| Formula | Symmetry | System | Method | Remark | Result | lab value |
|---|---|---|---|---|---|---|
| tetragonal PbSn4Te5 (lead tin telluride) | #139 | +2% (100) biaxial strain | PET-MAD-S 1.6 (machine-learned potential) | - | volume per atom 33.9 Å3/atom | - |
| trigonal Cl2I2NaSb | #156 | - | PBE+D3(BJ) | doubtful | m_h* (harmonic average over directions) 2.150 mₑ | - |
| HfSn2S5Se | - | sheet, -0.75% biaxial strain in its plane | HSE06@PBE | doubtful | EA 5.29 eV | - |
| TiO2 | Pnma | +1% biaxial strain in the (010) plane | GFN1-xTB (tight binding) | doubtful: it relaxed to a cell whose proportions differ from the given one's by over 8% | volume per atom 15.0 Å3/atom | unstrained TiO2 (P42/mnm): volume = 10.41 Å³/atom (diffraction) |